DFT results

LaP5 in P21/m by hybrid DFT (HSE06) -> computed least direct gap 1.35 eV
tetragonal LaCs3I6 in P42/m by r2SCAN+rVV10 -> computed least direct gap 3.73 eV
monoclinic InSb2Se4Br in C2/m by hybrid DFT (HSE06) -> computed least direct gap 1.69 eV [experimental value: band gap 1.35 eV (UV-vis diffuse reflectance)]
perovskite CrLuO3 by DFT (r2SCAN) -> computed least direct gap 2.55 eV
monoclinic BiBaTeS2 in Pm by hybrid DFT (HSE06) -> computed least direct gap 0.74 eV
monoclinic Sr2LiSiO4F in P21/m by hybrid DFT (HSE06) -> computed least direct gap 6.81 eV
rhombohedral AlScCoO4 in R3m by r2SCAN+U -> computed least direct gap 3.45 eV
wolframite-type MgWO4 in P2/c by DFT (r2SCAN) -> computed least direct gap 3.88 eV [experimental value: band gap 4.06 eV (wolframite, monoclinic)]
Ca2MnSbO6 in P-1 by r2SCAN+U -> computed least direct gap 1.47 eV
SrCoN in Pbcm by DFT (r2SCAN) -> computed least direct gap 0.50 eV
monoclinic Zn3AsI3 in Pm by hybrid DFT (HSE06) -> computed least direct gap 2.51 eV
triclinic SiOCl2 in P-1 by r2SCAN+rVV10 -> computed least direct gap 6.34 eV
rhombohedral MnNiO2 in R-3m by r2SCAN+U -> computed least direct gap 2.80 eV
orthorhombic WF4 in Fmmm by r2SCAN+U -> computed least direct gap 1.99 eV
trigonal Sr2SeCl2 in P-3m1 by hybrid DFT (HSE06) -> computed least direct gap 4.70 eV
tetragonal MoCs2Cl4 in P4/mmm by hybrid DFT (HSE06) -> computed least direct gap 3.40 eV, density 3.10 g/cm³, energy above competing phases 58 meV/atom
orthorhombic BiLa3S6 in Pmn21 by hybrid DFT (HSE06) -> computed least direct gap 2.02 eV
Hf2ZrO6 in Pmn21 by hybrid DFT (HSE06) -> computed least direct gap 5.55 eV
cubic WLiCsO4 in F-43m by hybrid DFT (HSE06) -> computed least direct gap 5.96 eV
rhombohedral Pt2CoNiO6 in R3 by hybrid DFT (HSE06) -> computed least direct gap 3.52 eV, density 9.45 g/cm³
La2GeI2 in P-3m1 by hybrid DFT (HSE06) -> computed least direct gap 0.71 eV
triclinic AlScTlF7 in P-1 by hybrid DFT (HSE06) -> computed least direct gap 5.56 eV
Li2HgO2 in Fddd by hybrid DFT (HSE06) -> computed least direct gap 4.67 eV, density 7.03 g/cm³, energy above competing phases 118 meV/atom
half-Heusler BiNiSm by DFT-PBEsol (remark: 4f levels left out) -> computed least direct gap 0.86 eV